Simulation summary

Ba4SnP (space group P4/mmm)
functional: PET-MAD-S 1.6 (machine-learned potential)
remark: without LO-TO splitting
top zone-centre optical mode: 169 cm-1

1T-VS2 (space group P-3m1), +2.25% shear strain between [11-20] and [0001]
functional: HSE06+D3(BJ)
largest local spin magnetic moment μ$_{spin}$: 1.137 Bohr magnetons
elastic strain energy: 0.824 meV/atom
shearing stress: 0.709 GPa

rutile GeO$_{2}$ (space group P4$_{2}$/mnm, #136), -1.5% equibiaxial strain in (110)
functional: PET-OMAD-S (machine-learned potential)
volume per atom: 9.2 Å³ per atom
observed: unstrained GeO2 (P42/mnm): volume = 9.20 Å³/atom (diffraction)

Al$_{3}$MgBa (space group I-4m2, #119)
functional: r2SCAN
remark: without LO-TO splitting
top zone-centre optical mode: 310 cm-1

Al$_{2}$Pt$_{3}$La (space group P6/mmm, #191)
functional: PBEsol
unit cell dimension a: 5.591 Å
length of lattice vector c: 3.958 Å
mass density: 12.06 g/cm3
average nearest-neighbor distance: 2.666 Å
mean Pt–neighbor distance (8 nearest neighbors): 2.675 Å

InB$_{3}$N$_{4}$ (space group P-43m, #215), +2% equibiaxial strain in (111)
functional: SevenNet-0 (machine-learned potential)
volume per atom: 8.4 Å³ per atom

ordered AlP$_{0.5}$As$_{0.5}$ (space group P3m1, #156)
functional: DD-r2SCANH
calculated minimum vertical band gap: 3.023 eV

Ca$_{4}$GeS$_{5}$ (space group I4, #79)
functional: vdW-DF-cx
calculated minimum vertical band gap: 2.427 eV

Pt$_{2}$CoMn$_{9}$ (space group P-3m1, #164)
functional: PBEsol+SOC
remark: not the ground state
magnetic moment: 0.27 μB per atom

GaNaSTe (space group Cc, #9), using the AgGaSTe cell parameters
functional: MACE-MPA-0+D3(BJ) (machine-learned potential)
softest optical mode frequency at q = 0 (negative if unstable): 40.75 cm-1

ZnGeN2 (space group R-3m)
functional: PBEsol on HSE06 bands+SOC
remark: doubtful
directionally averaged electron mobility at room temperature: 209.9 cm² V⁻¹ s⁻¹
electron mobility perpendicular to the c axis at room temperature: 222.4 cm² V⁻¹ s⁻¹
μ$_{n}$ (∥ c, T = 300 K): 184.9 cm² V⁻¹ s⁻¹
μ$_{n}$ (∥ strain plane, avg., 300 K): 203.7 cm² V⁻¹ s⁻¹
μ$_{n}$ (300 K, normal to strain plane): 222.4 cm² V⁻¹ s⁻¹
hole mobility μ$_{h}$ at room temperature (averaged over directions): 65.74 cm² V⁻¹ s⁻¹
observed: ZnGeN2 (alloy, P63mc): electron mobility = 17 cm²/(V s) (film, 295 K, Hall mobility, Hall effect); ZnGeN2 (phase not stated): electron mobility = 17 cm²/(V s) (highest obtained, unintentionally n-type, defective film on sapphire)

AlYC (space group Cmcm, #63)
functional: HSE06
θ$_{D}$ from the mean sound velocity: 549.3 K

Al$_{2}$SrGe$_{2}$O$_{8}$ (space group P-3, #147)
functional: LC-ωPBE
calculated E$_{gap}$: 11.45 eV

hcp Ru (space group P63/mmc), +1.5% uniaxial strain along [11-20]
functional: r2SCAN
remark: without LO-TO splitting
top zone-centre optical mode: 259 cm-1

AuAg$_{9}$ (space group P4/mmm, #123)
functional: GFN1-xTB (tight binding)
remark: without LO-TO splitting
top zone-centre optical mode: 158 cm-1

Ga2AsSb (space group P3m1)
functional: HSE06
volume per atom: 25.9 Å³ per atom

Na4CuI5 (space group Immm)
functional: PBEsol
volume per atom: 30.2 Å³ per atom

GaRh$_{2}$B$_{2}$ (space group I4/mmm, #139)
functional: HSE06
volume per atom: 11.0 Å³ per atom

InCu$_{2}$LaO$_{4}$ (space group P-3m1, #164)
functional: SevenNet-0 (machine-learned potential)
volume per atom: 16.5 Å³ per atom

Co$_{2}$CrVTa$_{2}$ (space group C2/m, #12)
functional: r2SCAN
mass density: 12.16 g/cm3
average nearest-neighbor distance: 2.507 Å
unit cell dimension a: 8.262 Å
lattice parameter b: 4.927 Å
length of lattice vector c: 4.698 Å
∠(a, c) of the conventional cell: 123.7 deg

SnZrO$_{4}$ (space group I4$_{1}$/amd, #141)
functional: PBEsol
remark: without LO-TO splitting
top zone-centre optical mode: 825 cm-1

Ru$_{3}$Co$_{3}$Ta$_{2}$ (space group Fmmm, #69)
functional: r2SCAN+rVV10
calculated E$_{gap}$: 0.00 eV

TlLi$_{2}$I$_{3}$ (space group P-4m2, #115), at 4 gigapascals
functional: r2SCAN+D4
volume per atom: 29.2 Å³ per atom

CuAu2In4 (space group R-3m)
functional: r2SCAN+rVV10
formation energy from the elements: -0.20 eV/atom

PN2F5 (space group P1)
functional: optB86b-vdW
remark: doubtful: it includes the strain energy of another functional's geometry
formation energy from the elements: -1.97 eV/atom

L12 Pt$_{3}$Ti, uniaxial [111] strain of -1%
functional: HSE06
softest optical mode frequency at q = 0 (negative if unstable): 100.2 cm-1

ZnCoMn$_{2}$ (space group P4mm, #99), +1.5% equibiaxial strain in (100)
functional: HSE06
magnetic moment: 2.63 μB per atom

ordered Mg$_{0.5}$Zn$_{0.5}$O (space group I4$_{1}$/amd, #141), uniaxial [001] strain of -1.6%
functional: PBEsol
elastic strain energy: 1.523 meV/atom
stress along the uniaxial loading direction (positive for tension): -3.133 GPa

TaInO$_{4}$ (space group C2/m, #12)
functional: PBEsol
remark: without LO-TO splitting
top zone-centre optical mode: 944 cm-1
observed: TaInO4 (P2/c): highest zone-centre phonon = 829 cm⁻¹ (powder, Raman scattering)

PbCd$_{2}$S$_{2}$Te (space group I-4m2, #119), using the Cd$_{2}$HgS$_{2}$Te cell parameters
functional: DD-PBE0
calculated E$_{gap}$: 1.66 eV

Sn$_{2}$Al$_{3}$RuSc$_{3}$ (space group P-62m, #189)
functional: MACE-MPA-0 (machine-learned potential)
bulk modulus K: 77 GPa

WNb$_{2}$ (space group I4/mmm, #139)
functional: HSE06
softest optical mode frequency at q = 0 (negative if unstable): 175.3 cm-1